DD-RSH-CAM run on LiCa2TcH6 (No. 225), V_H^0, 40-site supercell finished: computed widest band gap in the vicinity of the Fermi level = 2.029 eV, computed HOMO-LUMO energy gap ΔEHL = 2.029 eV, total magnetization of the cell = 1 Bohr magnetons, highest spin magnetic moment among all atomic sites = 0.084 Bohr magnetons
optPBE-vdW run on Ag6InSn (P-6m2), Ga substituting for Sn, 1 in 6 finished: substitutional energy = -0.02 eV
r²SCAN+SOC run on Hf2Au3 (P4/nmm), (100) surface, 3.5 Å film finished: work function φ = 4.15 eV
PET-MAD-S 1.6 (machine-learned potential) run on (100) BaAg2InSe4 surface (No. 121), thickness t = 10.8 Å finished: γ_surf = 0.42 J/m^2
DFT (PBEsol) run on Cr3Mn3Te8 (No. 166), S_Te (next to 3 Cr and 1 Mn), sublattice concentration 1/16 finished: substitutional energy = -0.71 eV
DFT (r2SCAN) run on TiPd4Ni3Ge4 (P-42m), (001) surface, 12.8 Å film finished: D(E) averaged from about 0.2 eV below to about 0.2 eV above EF = 0.627 states/eV per atom, spin polarization near EF = -1.92 %, highest spin magnetic moment among all atomic sites = 0.515 Bohr magnetons
DFT (r2SCAN) run on 2H-MoTe2 (No. 194), La_Mo, sublattice concentration 1/8 (remark: doubtful: it includes the strain energy of another functional's geometry) finished: substitutional energy = 0.13 eV
PET-OMAD-S (machine-learned potential) run on Nb2VMo (F-43m), neutral Mo-on-Nb antisite (next to 4 Mo and 4 Nb), 32-atom cell, from the pure elements finished: ΔEf = -0.26 eV
DFT (PBEsol) run on TaCo2In (Fm-3m), (110) surface, 6.4 Å film finished: net spin moment = 0.00 μB per atom
DFT (r2SCAN) run on Ga7N2P2As3 (No. 1) finished: cell parameter a = 3.748 Å, unit-cell edge length b = 6.427 Å, length of lattice vector c = 11.12 Å
DFT (PBEsol) run on kesterite Cu2ZnGeS4, Se_Cu (site 2 of 2), sublattice concentration 1/8 finished: computed widest band gap in the vicinity of the Fermi level = 0.303 eV, computed HOMO-LUMO energy gap ΔEHL = 0.000 eV; vs expt.: undoped Cu2ZnGeS4 (I-4): band gap 2.07 eV (300 K, optical transmission)
DFT (PBEsol) run on BaCrS3 (No. 194), Yb_Ba, with 25% ytterbium finished: highest spin magnetic moment among all atomic sites = 1.671 Bohr magnetons
vdW-DF-cx+U+SOC run on Y3Co2, slab model of the (0001) surface, ~12 Å thick, outermost Y replaced by La finished: work function φ = 2.35 eV
HISS run on Hf5TaC2 (No. 156), V_C^0 (next to 6 Hf), 32-site supercell finished: D(E) averaged from about 0.4 eV below to about 0.4 eV above EF = 0.567 states/eV per atom
r²SCAN+SOC run on Sr2Au4ZnAl3 (No. 115) finished: D(E) averaged from about 0.4 eV below to about 0.4 eV above EF = 0.465 states/eV per atom
DFT (PBEsol) run on BaNiSb (P213), (001) surface, 10.2 Å film finished: D(E) averaged from about 0.2 eV below to about 0.2 eV above EF = 0.651 states/eV per atom